RbLiCl2 in Cmcm was studied in HLE16, where its calculated smallest direct gap equals 7.588 eV.
As measured, bulk AgCl (Fm-3m) has a smallest direct gap of 5.1 eV (roughly, at an unstated temperature, from the absorption edge). Within HSE12, the (100) surface of AgCl in P42/mnm (14.1 Å film) is found to have a calculated smallest direct gap of 2.886 eV.
ordered Mg0.2Cd0.4Hg0.4S in Imm2 was studied in HSE06, where its calculated smallest direct gap equals 1.526 eV.
Within HLE16, PdGeS3 in Cmc2_1 is found to have a calculated smallest direct gap of 1.148 eV.
ScSe2 in P-1 was studied in r2SCAN+D3(BJ), where its calculated smallest direct gap equals 1.751 eV.
Measurements on GeBiSbTe4 (trigonal, R-3m) find a band gap of 0.2 eV. GeBiSbTe4 in Pm was studied in GW (G0W0 from r2SCAN), where its calculated smallest direct gap equals 0.477 eV.
The (010) face of ordered BeHg0.5Zn0.5Se2 in Cm (t_film = 3.9 Å) was studied in HSE06, where its calculated smallest direct gap equals 3.474 eV.
The (110) face of antifluorite Rb2O (t_film = 14.2 Å) was studied in r2SCAN+SOC, where its calculated smallest direct gap equals 1.231 eV.